- ordered In0.2Ga0.4Al0.4N (R3m, rhombohedral), uniaxial strain ε = +1.5% along [1-100]: PBEsol electron effective mass m* 0.18 m_0
- Ir3RuO8 (R-3, rhombohedral), +3% (11-20) biaxial strain: PBE strain energy Es 27.24 meV/atom, avg. in-plane stress (+ = tension) 14.33 GPa
- TaW (Cmmm), -4.5% uniaxial strain along [010]: PBEsol+SOC computed band gap 0.0 eV
- ordered GaSb0.25As0.5P0.25 (P-42m, tetragonal), +1% (001) biaxial strain: GFN1-xTB (tight binding) strain energy Es 1.227 meV/atom, avg. in-plane stress (+ = tension) 0.794 GPa
- MoTaTe4 (P-6m2, hexagonal): LDA+SOC computed band gap 0.0 eV
- ordered W0.5Mo0.5N (P3m1, trigonal): PBE average DOS within approximately ±0.4 eV of the Fermi level 0.463 states/eV per atom
- ordered Sn0.25Si0.75 (P-4m2, tetragonal), uniaxially strained by +2.25% along [110], zero transverse strain: GFN1-xTB (tight binding) strain energy Es 4.076 meV/atom, σ (uniaxial, tension positive) 2.361 GPa
- AuNaCs2Cl6 (I4/mmm, tetragonal), +2.4% (110) biaxial strain: PBEsol electron effective mass m* 1.99 m_0
- NbTiN2 (P2/m, monoclinic), biaxially strained by +1.6% in the (001) plane, cell otherwise fixed: PET-OMat-S (machine-learned potential) strain energy Es 9.768 meV/atom, avg. in-plane stress (+ = tension) 9.239 GPa
- zinc tin nitride (R3m, rhombohedral), -1% (0001) biaxial strain: r2SCAN V/N 13 Å3/atom
- cristobalite-type boron orthophosphate, uniaxial strain ε = -0.5% along [110]: PBE (remark: doubtful) orientationally averaged effective hole mass (harmonic average) 3.845 m_0
- PtCuSn2 (P-3m1), +1.6% biaxial strain in the (0001) plane: PET-OMAD-S (machine-learned potential) V/N 20 Å3/atom
- MoMn (Cmmm), -0.5% uniaxial strain along [100]: PW91 computed band gap 0.0 eV
- NiCo3Fe4 (Im-3m, cubic), uniaxial strain ε = +2% along [111]: PBE average DOS within approximately ±0.2 eV of the Fermi level 1.059 states/eV per atom, spin polarisation near the Fermi level -71.79 %, maximum local spin moment 2.767 μB, strain energy Es 3.664 meV/atom, σ (uniaxial, tension positive) 5.230 GPa
- HfZr3O8 (P-4m2), +1.6% biaxial strain in the (110) plane, other dimensions held: PBEsol strain energy Es 7.304 meV/atom, avg. in-plane stress (+ = tension) 6.686 GPa
- Sn2CO2 (I-4m2, tetragonal): LDA V/N 14 Å3/atom
- ordered ZnS0.75Se0.25 (P3m1, trigonal), -2% (0001) biaxial strain: PBE0@PBE computed Eg^dir 3.194 eV
- Fe10Cr2Tb (Immm, orthorhombic): PBE formation energy per atom 0.0 eV per atom
- NbRuCoAl (P4mm): r2SCAN average DOS within approximately ±0.2 eV of the Fermi level 0.666 states/eV per atom, Fermi velocity averaged over the Fermi surface 3.052 10⁵ m/s
- Bi2PbTe4, two-dimensional structure: HSE06@PBE conduction band minimum below the vacuum level 4.2 eV
- vanadium(V) sulfide (Pmmn, orthorhombic): PET-OMat-S (machine-learned potential) V/N 27 Å3/atom
- Ti4CN3 (Pmmm): MACE-MPA-0 (machine-learned potential) bulk modulus 271 GPa
- α-elemental tin (Fd-3m, cubic): PET-OMAD-S (machine-learned potential) empirically predicted hardness HV 2.787 GPa, isotropic aggregate VP 3.425 km s⁻¹, polycrystalline transverse sound velocity 1.805 km s⁻¹, elastic-constant Debye temperature TD 184.0 K; vs experiment: Debye temperature = 210 K (gray); Sn (I41/amd): longitudinal speed of sound = 3.32 km/s (298 K), transverse speed of sound = 1.67 km/s (298 K); Sn (body-centred tetragonal, I41/amd): Knoop hardness = 0.069 GPa
- gallium monosulfide, two-dimensional structure: PBEsol valence band maximum below the vacuum level 6.3 eV
- B2 CoFe (Pm-3m): PBE formation energy per atom -0.1 eV per atom
- InGa2Al3Sb6 (Cm): PBEsol V/N 30 Å3/atom
- rhombohedral barium metatitanate: LDA V/N 12 Å3/atom; vs experiment: volume = 12.83 Å³/atom (diffraction)
- InGa2N3 (P3m1), +3% biaxial strain in the (0001) plane: PBEsol V/N 13 Å3/atom
- MoTi2Hf2N5 (R3m, rhombohedral): TPSS (remark: doubtful: it includes the strain energy of another functional's geometry) formation energy per atom -1.5 eV per atom
- rhenium(VI) oxide (P6_322, hexagonal), biaxially strained by +3% in the (0001) plane, cell otherwise fixed: MACE-MPA-0 (machine-learned potential) strain energy Es 19.99 meV/atom, avg. in-plane stress (+ = tension) 8.738 GPa
- Fe5Ni3 (Cmm2, orthorhombic), at 12 GPa: LAK average DOS within approximately ±0.2 eV of the Fermi level 0.608 states/eV per atom, spin polarisation near the Fermi level -62.21 %, maximum local spin moment 2.851 μB
- TiNbMo2 (Fm-3m): MACE-MPA-0 (machine-learned potential) formation energy per atom -0.1 eV per atom